DFT results

formula & symmetry & system & theory & result & expt. \\
\hline
monoclinic Li$_2$Br$_3$(ClO$_4$) & P2 & - & HSE06 & computed smallest direct gap 3.47 eV & - \\
monoclinic KCrSnS$_4$ & Pm & - & r2SCAN+rVV10 & highest magnetic moment on any atom 2.76 μ_B; magnetization 0.00 T; energy of the lowest non-ferromagnetic order relative to the ferromagnetic state -21 meV per magnetic atom & - \\
tetragonal Li$_4$CaN$_2$ & I4$_1$/amd & - & r2SCAN, without spin-orbit coupling, averaged at 300 K & average hole effective mass 3.37 m0 & - \\
tetragonal Cd$_2$ZrCl$_5$ & I4/m & - & r2SCAN+D4 & net magnetic moment μ 0.00 μ_B/atom & - \\
orthorhombic PuCr$_2$B$_6$ & Immm & - & r2SCAN & net magnetic moment μ 0.00 μ_B/atom & - \\
orthorhombic NbBeB & Pmma & - & r2SCAN & net magnetic moment μ 0.00 μ_B/atom & - \\
monoclinic Ra$_2$LaI$_4$Br$_3$ & P2$_1$ & - & r2SCAN+rVV10 & volume per atom 39.5 Å^3/atom & - \\
orthorhombic LaPS & Pnma & - & r2SCAN+rVV10 & volume per atom 23.1 Å^3/atom & - \\
monoclinic sodium antimonite & C2/c & - & r2SCAN with independent particles and HSE06's gap, at 589 nm & double refraction at 589 nm (if that is longer than the direct-gap wavelength) 0.236; n at 589 nm (for ħω < direct E$_g$) 2.14 & - \\
cubic Pd$_4$CdAl$_3$ & Im$\bar{3}$m & wavelength: 633, thickness: 10 & PBEsol & C* (CIE L*C*h) 32; solar absorptivity of a planar surface 28 %; visible light transmittance of a film 10 nm thick 66 %; spectral width of the hyperbolic region 0.00 eV; difference in reflectivity between polarization directions at a wavelength of 633 nm 0 points & - \\
rhombohedral ScAcO$_3$ & R$\bar{3}$c & - & r2SCAN & ΔH$_f$ -3.82 eV/atom & - \\
tetragonal MoGeSi & I4mm & - & r2SCAN+rVV10 & mass density 7.72 g/cm³; decomposition energy ΔE$_d$ (compound minus competing phases) 48 meV atom⁻¹; crystal binding energy relative to isolated atoms 5.25 eV/atom; total DOS at the Fermi energy 0.07 per eV per atom & - \\
PbCu2O2 & C2/c & - & HSE06 & computed E$_g$ 1.57 eV & band gap = 1.7 eV (powder, optical measurement) \\
orthorhombic Zn$_3$GeP$_2$S$_2$ & Pmc2$_1$ & - & HSE06 & ΔH$_f$ -0.61 eV/atom & - \\
tetragonal Li$_2$AuPSe$_4$ & I$\bar{4}$ & - & DD-r2SCANH with spin-orbit coupling & computed E$_g$ 2.44 eV & - \\
RbGeCl2F & Cm & - & r2SCAN & electronic contribution to the dielectric constant 3.04 & - \\